Computed values

ordered Hf0.5Ti0.5Br4 [#3] by PBE+D3(BJ) => average Br-site bond length (first coordination sphere) 2.584 Å
lithium metaniobate (LiNbO3) [#12] by DFT-PBEsol => volume 12 Å^3/atom; vs experiment: LiNbO3 (R3c): volume 10.61 Å³/atom (293 K, diffraction)
GeGa2Te4 [#119], at the lattice parameters of GeSb2Te4 by DFT-PBE => density of electronic states g(E) within roughly 0.2 eV on either side of the Fermi level 0.643 states/eV per atom
EuZn2CSe [#156], (0001) biaxial strain, ε = -3% by MACE-MPA-0 (machine-learned potential) => energy relative to the unstrained structure 13.08 meV per atom, mean in-plane stress (negative in compression) -4.047 GPa